Computed values

At the SevenNet-l3i5+D3(BJ) (machine-learned potential) level, YSc4GaN6 [P4mm] (+2% uniaxial strain along [001]) shows a volume of 11.7 Å^3/atom.
At the LDA level, cinnabar HgTe ((0001)-plane biaxial strain: +0.5%) (remark: doubtful: it relaxed to a cell whose proportions differ from the given one's by over 8%) shows a volume of 26.7 Å^3/atom. Experiment gives unstrained HgTe (F-43m) a volume of 33.70 Å³/atom (diffraction).
At the PBE level, wurtzite ZnSe [P6$_3$mc] shows a volume of 23.6 Å^3/atom. In experiments on it, the volume is 22.39 Å³/atom (diffraction).
According to GFN1-xTB (tight binding), hexagonal NbW$_3$S$_8$ (niobium tungsten sulfide) [P$\bar{6}$m2] ((0001)-plane biaxial strain: +1.2%) has a volume of 17.3 Å^3/atom.